crystal, space group, system, theory, remark, result, lab value
copper(I) sulfate (Cu₂SO₄), -, two-dimensional structure, PBE, -, conduction band minimum below the vacuum level 3.37 eV, -
Pb₆S₃Se₂Te, P2/m, "uniaxial strain ∥ [100]: -3%, transverse dimensions constant", PBEsol, -, elastic strain energy 7.834 meV/atom; uniaxial normal stress (compression negative) -3.045 GPa, -
HfMo₂, Fd-3m, uniaxially strained by +1% along [110], r2SCAN, -, D_calc 11.42 g/cm³; average nearest-neighbour interatomic distance 2.814 Å; minimum first-shell coordination distance d_min of Hf 3.115 Å; d_max from Hf to its first coordination shell 3.283 Å; mean transverse strain ε_trans -0.332 %, unstrained HfMo2 (phase not stated): density = 11.5 g/cm³ (approximate)
SnGe3SSe3, Pmm2, -0.75% uniaxial strain along [001], PBEsol, -, d_max from Se to its first coordination shell 3.056 Å, -
BN, P-6m2, +3% biaxial strain in the (0001) plane, HSE06, -, calculated minimum direct band gap 5.564 eV, "BN (hexagonal (layered), P63/mmc): smallest direct gap = 6.42 eV (film, 300 K, photocurrent excitation spectroscopy)"
Al₃P₂As, P3m1, -, SevenNet-l3i5 (machine-learned potential), -, volume per atom 21.6 Å³/atom, -
M'-YTaO4, P2/c, -0.75% biaxial strain in the (001) plane, MACE-MPA-0 (machine-learned potential), -, volume per atom 12.6 Å³/atom, unstrained YTaO4 (P2/c): volume = 12.21 Å³/atom (diffraction)
In₄Al₂As₅Sb, Cm, -, r2SCAN, -, enthalpy of formation -0.39 eV atom⁻¹, -
Co₂GeSi, P2₁, shear strain of +1.5% between the [001] and [010] directions, LDA, -, elastic strain energy 0.889 meV/atom; shear stress 1.719 GPa, -
ScGaO3, C2/m, -, PBE, doubtful, hole effective mass (harmonic mean over directions) 2.071 m_e, -
MgZnO₂, R3m, biaxially strained by +2.4% in the (0001) plane, revPBE+D3, -, volume per atom 12.8 Å³/atom, -
InAlSbAs, P3m1, -, PBE0, -, calculated minimum direct band gap 0.842 eV, -
RhPtAl2, P4/mmm, -1.5% biaxial strain in the (001) plane, PW91, -, "density of states within about 0.2 eV of the Fermi energy 0.521 states/eV per atom; Fermi velocity averaged over the Fermi surface 4.742 10⁵ m/s; elastic strain energy 6.180 meV/atom; average in-plane normal stress (+ tensile, − compressive) -3.655 GPa", -
BaCrSb₂, I4/mmm, -, SevenNet-0 (machine-learned potential), without LO-TO splitting, maximum zone-center phonon frequency (no LO-TO splitting) 195 cm⁻¹, -
Ga₃TeSeS, -, two-dimensional structure, LDA, -, conduction band minimum below the vacuum level 3.99 eV, -
LiAgSe, P2₁, biaxially strained by +0.5% in the (001) plane, PBEsol, -, a 4.126 Å; b 7.905 Å; unit cell dimension c 6.716 Å; D_calc 5.878 g/cm³; average nearest-neighbour interatomic distance 2.636 Å; minimum first-shell coordination distance d_min of Li 2.601 Å, -
Sr3ZrTi2O9, P4/mmm, -, rigid-ion Morse (force field), -, min. optical phonon freq. at Γ (imag. as negative) 87.73 cm⁻¹, -
Ba₂TiSnO₆, P4/mmm, biaxially strained by -2% in the (110) plane, PBE, -, (110) out-of-plane strain 1.203 %, -
Sc2InN3, Immm, +6.75% shear strain between [100] and [010], PBEsol, -, calculated minimum direct band gap 1.503 eV, -
Be₃MnAu₃Hg, R3, biaxially strained by +3% in the (0001) plane, PBE, -, density of states within about 0.4 eV of the Fermi energy 0.344 states/eV per atom; maximum site-projected spin moment 3.776 Bohr magnetons, -
GeSnO3, Amm2, at 2.5 GPa, PET-OMat-S (machine-learned potential), -, min. optical phonon freq. at Γ (imag. as negative) -216.6 cm⁻¹, -
Ba2CaTi3O9, Cmmm, -, HSE06+D3(BJ)-ATM, -, calculated E_gap 3.29 eV, -
CaTl₂Si₂, P4mm, biaxially strained by +1% in the (110) plane, PBEsol, -, "elastic strain energy 1.154 meV/atom; average in-plane normal stress (+ tensile, − compressive) 0.655 GPa", -
AlIn3O6, R3, -1.6% biaxial strain in the (11-20) plane, PBE, -, volume per atom 11.7 Å³/atom, -